## vanadyl arsenate (P2_1/c)
PBE+U results
maximum local spin moment: 0.000 μB

## SnZnAc2 (Fm-3m)
LDA results
wavenumber of the lowest-lying optical phonon at the Brillouin zone centre (negative if imaginary): 83.51 cm^-1

## orthorhombic Tl-2201 (Cmce), biaxially strained by -0.8% in the (001) plane
PET-MAD-S 1.6 (machine-learned potential) results
volume: 15.8 Å³ per atom
experiment: unstrained Tl2Ba2CuO6 (Cmce): volume = 15.87 Å³/atom (diffraction)

## K2Zn3N2Te (P6/mmm)
LDA results
volume: 24.0 Å³ per atom

## ordered Cs3Cd0.5Zn0.5Br5 (I-42m), biaxially strained by +3% in the (001) plane
PBE results
strain energy per atom: 2.049 meV atom⁻¹
mean in-plane stress (negative in compression): 0.280 GPa

## CrInF4 (P-43m)
PBEsol results
magnetic moment per atom: 0.50 Bohr magnetons per atom

## Ba2ZrTiO6 (P4/mmm)
PBEsol results
theoretical minimum direct band gap: 2.260 eV

## MnCoNi6 (P4/mmm)
PBE results
average DOS within approximately ±0.2 eV of the Fermi level: 1.133 states/eV per atom
spin polarization near EF: -59.85 %
maximum local spin moment: 3.205 μB

## AgSe (F-43m)
PBE+D3(BJ) results
remark: without LO-TO splitting
highest Γ-point phonon frequency: 172 cm^-1

## cubic BaTiO3 (Pm-3m)
GW (G0W0 from PBE) results
theoretical energy gap: 3.04 eV
experiment: band gap = 3.41 eV (thermal gap from high-temperature equilibrium conductivity (above 600 C), conductivity minimum vs PO2)

## GeSc2SeTe3 (Imm2), -0.8% uniaxial strain along [010]
PBE results
volume: 28.0 Å³ per atom

## beta-silicon nitride, biaxially strained by +0.75% in the (0001) plane
PBE results
wavenumber of the lowest-lying optical phonon at the Brillouin zone centre (negative if imaginary): 180.9 cm^-1
direction-averaged optical dielectric constant: 4.300
experiment: unstrained Si3N4 (P63/m): electronic permittivity = 4